Q: What does r²SCAN+SOC give for TaIr (space group Pmma)?
A: The density of states within about 0.4 eV of the Fermi level is 0.753 states/eV per atom.

Experiment gives Ta2O5 (C2/c) a = 12.785, b = 4.854, c = 5.528 Å (X-ray powder diffraction, on the paper's own axes).
Task: estimate the DFT-HSE06 result for B-tantalum pentoxide.
Answer: lattice constant a 12.81 Å, lattice constant b 4.874 Å and lattice constant c 5.539 Å

Task: estimate the DFT-PBEsol result for CuHfSc(100) surface (space group P4/nmm, tetragonal) (7.8 Å slab).
Answer: density of states within about 0.2 eV of the Fermi level 1.367 states/eV per atom

Q: What does BEEF-vdW give for AlGa4N2As3 (space group R3m, rhombohedral)?
A: The density of states within about 0.2 eV of the Fermi level is 0.073 states/eV per atom.